DFT results

At the PET-OMAD-S (machine-learned potential) level, AlBN2 in P3m1 shows a directionally averaged lattice thermal conductivity κL at 300 K of 31.10 W/(m·K), a basal-plane (⊥ c) lattice thermal conductivity at T = 300 K of 26.19 W/(m·K), a c-axis lattice thermal conductivity at 300 K of 40.91 W/(m·K) and a Tr(κL)/3 at 300 K with zero isotopic mass variance of 31.41 W/(m·K).
At the LDA level, TiNi2Sn in Fm-3m shows an atomic volume of 13.3 Å^3/atom. Experiment gives it a volume of 14.11 Å³/atom (diffraction).
According to WC, K2PdBr4 (potassium tetrabromopalladate) in P4/mmm (+1% uniaxial strain along [001]) (remark: doubtful) has a reciprocal of the direction-averaged inverse hole effective mass of 3.503 m0.
According to PET-OMAD-S (machine-learned potential), SnGe in F-43m has an estimated Vickers hardness (empirical correlation) of 3.773 GPa, a polycrystalline longitudinal sound velocity of 3.847 km/s, a polycrystalline transverse sound velocity of 2.118 km/s and a ΘD (elastic) of 230.0 K.
According to r²SCAN, D022 vanadium trialuminide (at 12 GPa) has a lattice constant a of 3.649 angstrom, a lattice constant c of 8.026 angstrom, a crystallographic density Dx of 4.099 g/cm3, an average nearest-neighbor distance of 2.580 angstrom, a shortest bond length from Al to its first coordination sphere of 2.580 angstrom and a maximum first-shell bond length around aluminum of 2.712 angstrom. When VAl3 (tetragonal, I4/mmm) at ambient pressure is measured, a = 3.78, c = 8.322 Å.
According to GGA-PBEsol, WSi in Pm-3m (on the lattice of RuSi) has a DOS near EF (about ±0.2 eV) of 0.964 states/eV per atom, a Fermi-surface average of vF of 5.141 10⁵ m/s, a free-carrier plasma energy averaged over all directions of 9.081 eV and a product of resistivity and electron mean free path, averaged over directions of 3.891 10⁻¹⁶ Ω m².
According to GGA-PBEsol, Mo (molybdenum) (+2% uniaxial strain along [111]) has an atomic volume of 15.4 Å^3/atom. As measured, unstrained Mo (Im-3m) has a volume of 15.59 Å³/atom (diffraction).
According to GGA-PBEsol, ZrTaC2 in P4/mmm has an atomic volume of 11.7 Å^3/atom.
According to MACE-MPA-0 (machine-learned potential), TiSiC2 in R3m has an E_form of -0.07 eV atom⁻¹.
According to LDA, Sr3SnTe4 in Pm-3m has an electron effective mass m* of 0.10 m0.
According to GGA-PBEsol, Cd2ZnS2Se in I-4m2 has a lattice constant a of 4.049 angstrom, a lattice constant c of 17.45 angstrom, a crystallographic density Dx of 5.028 g/cm3 and an average nearest-neighbor distance of 2.456 angstrom.
According to PET-OMAD-S (machine-learned potential), rock-salt potassium fluoride has an atomic volume of 18.7 Å^3/atom. As measured, KF (Fm-3m) has a volume of 19.11 Å³/atom (diffraction).
According to GGA-PBEsol, Pb2SeS in P4/mmm has an atomic volume of 27.2 Å^3/atom.
At the LAK level, GaBAs2 in R3m (-2.25% biaxial strain in the (0001) plane) shows an atomic volume of 18.2 Å^3/atom.
According to GGA-PBEsol, Pt2Si in I4/mmm (+1.5% biaxial strain in the (001) plane) has a lowest zone-center optical phonon frequency (negative if imaginary) of 143.8 1/cm, a phonon resistivity ρph perpendicular to c at T = 300 K of 5.336 μΩ·cm, a c-axis electron-phonon resistivity at 300 K of 4.549 μΩ·cm, a λep of 0.307 and a mean free path of electrons at 300 K of 33.13 nm. In experiments on Pt2Si (I4/mmm), the resistivity is 35.2 μΩ cm (film, 295 K, four-point probe).
At the LDA level, Mg2Cd in Fm-3m shows an atomic volume of 23.6 Å^3/atom.
According to SCAN, HfWTiC in P-6m2 has a DOS near EF (about ±0.2 eV) of 0.842 states/eV per atom.
At the GFN1-xTB (tight binding) level, B2NP in P3m1 (at 3 GPa) shows an atomic volume of 8.8 Å^3/atom.
At the r²SCAN level, wurtzite magnesia in P63mc (on the lattice of ZnO) shows a reciprocal of the direction-averaged inverse hole effective mass of 1.155 m0.
According to r2SCAN+rVV10, rock-salt sodium fluoride in Fm-3m (at 6 GPa) has an atomic volume of 10.9 Å^3/atom. In experiments on NaF (Fm-3m) at ambient pressure, the volume is 12.49 Å³/atom (341 K, diffraction).
At the SevenNet-l3i5 (machine-learned potential) level, B2 CoAl in Pm-3m (+2.25% uniaxial strain along [110], other dimensions held) (remark: without LO-TO splitting) shows a maximum zone-center phonon frequency (no LO-TO splitting) of 304 1/cm.
According to WC, GaAlP2 in P-4m2 (+1% biaxial strain in the (001) plane) has an electron effective mass m* of 0.28 m0.
At the GGA-PBEsol level, rosiaite-type calcium metaantimonate shows a crystallographic density Dx of 5.215 g/cm3, an average nearest-neighbor distance of 2.048 angstrom, a lattice constant a of 5.270 angstrom, a lattice constant c of 5.025 angstrom and a Ca-site bond length averaged over the 6 nearest neighbours of 2.395 angstrom. As measured, it has a = 5.22, c = 5.01 Å.
According to PET-OMAD-S (machine-learned potential), NaCl-type hafnium monocarbide (-1.5% uniaxial strain along [001]) has an atomic volume of 12.1 Å^3/atom.
According to HSE06@PBE, B3 beryllium selenide (+0.75% uniaxial strain along [111]) has a computed E_gap of 3.43 eV. Experiment gives unstrained BeSe (F-43m) a band gap of 4.0 eV.
At the PBEsol0 level, altaite (lead(II) telluride) (+1% biaxial strain in the (001) plane) shows a computed E_gap of 1.57 eV. As measured, unstrained PbTe (Fm-3m) has a band gap of 0.31 eV (direct).
At the LDA level, Ga3Pt in Pm-3n shows an atomic volume of 15.0 Å^3/atom.
At the GGA-PBEsol level, Mo2CSi in Pmm2 shows an atomic volume of 12.6 Å^3/atom.
According to PET-OMat-S (machine-learned potential), GaAl2P2As in Cm has a bulk elastic modulus of 74 GPa.
According to HSE, LiAlSi in F-43m (-1% biaxial strain in the (110) plane) has a computed direct band gap of 2.193 eV.
According to GGA-PBEsol, Al4Sb3As in P-43m has an estimated Vickers hardness (empirical correlation) of 4.655 GPa, a polycrystalline longitudinal sound velocity of 4.894 km/s, a polycrystalline transverse sound velocity of 2.736 km/s and a ΘD (elastic) of 300.0 K.
At the SCAN level, InAlP2 in P3m1 (-3% biaxial strain in the (0001) plane) shows an electron effective mass m* of 0.35 m0.